Simulation summary

Within PBE, SiGeO4 (space group C2221) is found to have a maximum phonon frequency at Γ (simulation cell) of 1078 cm⁻¹ and an alloy formation enthalpy from the P41212 parent compounds GeO2 and SiO2 of 15.12 meV/atom.
Within PBEsol, the (010) ordered Sc0.75Al0.25N surface (space group C2/m) (6.2-Å-thick slab) (remark: doubtful: the cells may differ in a second way, such as a distortion that only some of them made, so their differences needn't come from the stated change) is found to have an electron affinity (EA) of 2.57 eV.
CsAuBr3 perovskite (space group I4/mmm) was studied in PBEsol, where its formation enthalpy equals -1.12 eV per atom.
The Ag_Mg defect (next to 4 S) in Mg6S4TeSe (space group P3) (doped with 5.56% silver) was studied in PBEsol, where its lattice parameter a equals 7.207 Å, its cell parameter along the c axis equals 6.568 Å, its mean dopant–neighbour distance over the 4 closest atoms equals 2.518 Å and its atomic volume change ΔΩ/Ω_0 equals -0.046 %.
The neutral Ni_Lu defect in LuReNiAl (space group F-43m) (periodic cell with 32 atoms) was studied in PBEsol, where its mean outward NN displacement Δr around the defect equals -0.181 Å and its largest displacement of a host atom equals 0.282 Å.
Within HSE03, the As_S defect in TlGaSSe (space group P-6m2) (site fraction 1/8) (remark: doubtful) is found to have a net spin magnetization integrated over the cell of 0.939 μB.
Within MACE-MPA-0 (machine-learned potential), a neutral Al vacancy in AgAl (space group Pmmn) (under -1.2% of biaxial strain in the (010) plane, 32-atom cell, Ag-rich) is found to have a ΔE_f of 0.43 eV.
Within HSE06@PBE, the (100) surface of SnGeO4 (space group I-4m2) (5.8 Å film) is found to have an electron affinity (EA) of 4.76 eV.
the (11-20) Al2NP surface (space group R3m) (5.2-Å-thick slab) was studied in HSE06, where its theoretical lowest direct band-gap energy E_dir equals 1.644 eV.
Within PET-OMAD-S+D3(BJ) (machine-learned potential), Ge3N4 (space group I-43d) is found to have a formation enthalpy of -0.24 eV per atom. Experiment gives Ge3N4 (phase not stated) a formation enthalpy of -63 kJ/mol.
LiGaS2 (space group I-42d) was studied in PBE, where its mean atomic volume equals 20.7 Å³/atom. Experimentally, LiGaS2 (Pna21) has a volume of 19.90 Å³/atom (diffraction).
A two-dimensional structure of FeCl2 (space group R-3m) (thickness of 3 layers) was studied in LDA, where its E_vac − E_F equals 5.35 eV.
A two-dimensional structure of ordered MoSe0.5S0.5Te was studied in Stillinger-Weber (force field), where its mean in-plane stiffness (2D Young's modulus) equals 81.55 N/m.
the (010) Mg2Be4P3N surface (space group Cm) (3.5-Å-thick slab) was studied in HSE06@PBE, where its electron affinity (EA) equals 2.63 eV.
Within LDA, WZrSb2Cl2 (space group P-6m2) is found to have a DOS near E_F (about ±0.4 eV) of 0.431 states/eV per atom.
Within PBE, the Si_Al defect (next to 5 Al and 6 Cu) in eta2-AlCu (site fraction 1/15) is found to have a lattice parameter a of 12.11 Å, a b-axis lattice constant of 4.100 Å, a cell parameter along the c axis of 6.917 Å, a mean dopant–neighbour distance over the 11 closest atoms of 2.718 Å and an atomic volume change ΔΩ/Ω_0 of -0.286 %.